First-principles data

[MACE-MPA-0 (machine-learned potential)] orthorhombic ReNiB₂ in Amm2, no. 38 (remark: doubtful: it relaxed to a cell whose proportions differ from the given one's by over 8%): bulk modulus = 260 GPa
[PBEsol] KRb3I4Br2Cl2 in P1: density = 3.466 g/cm³, mean distance to the nearest neighbour = 3.036 Å, lattice constant a = 6.600 Å, lattice constant b = 6.605 Å, lattice constant c = 11.61 Å, mean distance from Rb to its 5 nearest neighbours = 3.342 Å
[r²SCAN+D3(BJ)] tetragonal Bi₃S₃O₂ in I4/mmm, no. 139, ε_[100] = +1.5%, uniaxial: lattice constant c = 42.30 Å, density = 7.607 g/cm³, mean distance to the nearest neighbour = 2.398 Å, shortest distance from O to its first shell of neighbours = 2.326 Å, longest distance from O to its first shell of neighbours = 2.352 Å, mean transverse strain = -0.520 %; vs measured: unstrained Bi3S3O2 (I4/mmm): a = 3.967, c = 41.285 Å (diffraction)
[r2SCAN] hexagonal ordered Rb₀.₅Cs₀.₅ScSe₂ in P-6m2, no. 187 (remark: without LO-TO splitting): highest zone-center phonon = 289 cm⁻¹
[MACE-MPA-0 (machine-learned potential)] cubic Sr₂YAuO₆ in Fm-3m, no. 225: shear modulus (Hill average) = 52.29 GPa, Young's modulus (Hill average) = 138.7 GPa, elastic constant C11 = 272.9 GPa, elastic constant C12 = 63.54 GPa, elastic constant C44 = 31.55 GPa, Poisson's ratio (Hill average) = 0.327
[PBEsol] tetragonal ordered LiMg₀.₅Zn₀.₅As in P-4m2, no. 115: bulk modulus = 54 GPa
[WC] SiGe in R-3m, +0.75% biaxial strain in the (0001) plane: energy relative to the unstrained cell = 1.401 meV/atom, mean in-plane stress, positive in tension = 1.415 GPa
[r2SCAN] Sc4As3Se in Pm-3m: density of states within about 0.2 eV of the Fermi level = 0.221 states/eV per atom, shear modulus (Hill average) = 62.57 GPa, Young's modulus (Hill average) = 153.2 GPa, elastic constant C11 = 207.6 GPa, elastic constant C12 = 35.37 GPa, elastic constant C44 = 50.41 GPa
[PBEsol+DMFT] cubic MoMn₂Al in Fm-3m, no. 225: calculated band gap = 0.00 eV
[HSE06] rhombohedral CaHgO₂ in R-3m, no. 166, ε_[11-20] = +4.5%, uniaxial: volume = 18.1 Å³ per atom
[r2SCAN] rhombohedral HgInSbSe in R3m, no. 160: formation energy = -0.27 eV per atom
[HISS] YMnPb in P63/mmc: magnetic moment = 1.58 μB per atom
[PBEsol] tetragonal Li₃InAl₂Te₆ in I-4, no. 82: formation energy = -0.64 eV per atom
[PET-OMat-S+D3(BJ) (machine-learned potential)] trigonal Mg₂SiO₄ in P-3m1, no. 164: mean lattice thermal conductivity at 300 K = 9.624 W/(m K), lattice thermal conductivity across the c axis at 300 K = 6.851 W/(m K), lattice thermal conductivity along the c axis at 300 K = 15.17 W/(m K), mean lattice thermal conductivity at 300 K with a single isotope of each element = 9.828 W/(m K); vs measured: Mg2SiO4 (forsterite, Pnma): thermal conductivity = 3.46 W/(m K) (ceramic), thermal conductivity = 3.3 W/(m K) (ceramic), thermal conductivity = 5.1 W/(m K) (average value)
[r2SCAN] rhombohedral ordered Hg₀.₄Zn₀.₆S₀.₄Te₀.₆ in R3m, no. 160 (remark: doubtful: two programs disagree under PBEsol): lattice constant c = 52.35 Å
[HSE06] CrC in Fm-3m, -0.8% biaxial strain in the (110) plane (remark: without LO-TO splitting): highest zone-center phonon = 432 cm⁻¹
[PET-OMat-S (machine-learned potential)] tetragonal MoPt₃Zn₂ in P4/mmm, no. 123 (remark: without LO-TO splitting): highest zone-center phonon = 217 cm⁻¹
[r2SCAN] InGa3SbAs3 in Amm2, at 1 GPa (remark: without LO-TO splitting): highest zone-center phonon = 256 cm⁻¹
[HSE06+D3(BJ)] tetragonal Sb₂Se in P4/nmm, no. 129: calculated band gap = 0.00 eV
[LDA] Ca2YS3 in P-3m1: formation energy = -2.33 eV per atom
[PET-OMat-S (machine-learned potential)] Al in Fm-3m, -1.2% uniaxial strain along [111]: volume = 16.4 Å³ per atom; vs measured: unstrained Al (Fm-3m): volume = 16.41 Å³/atom (diffraction)
[LDA] tetragonal MoCo₆Ga in P4/mmm, no. 123 (remark: doubtful: it includes the strain energy of another functional's geometry): formation energy = -0.15 eV per atom
[TM] Zr2Pt2Se7Te in P3m1, +1.5% uniaxial strain along [1-100], other dimensions held: density of states within about 0.4 eV of the Fermi level = 0.237 states/eV per atom
[HISS] Al4AsTe3 in I4/mmm (remark: without LO-TO splitting): highest zone-center phonon = 222 cm⁻¹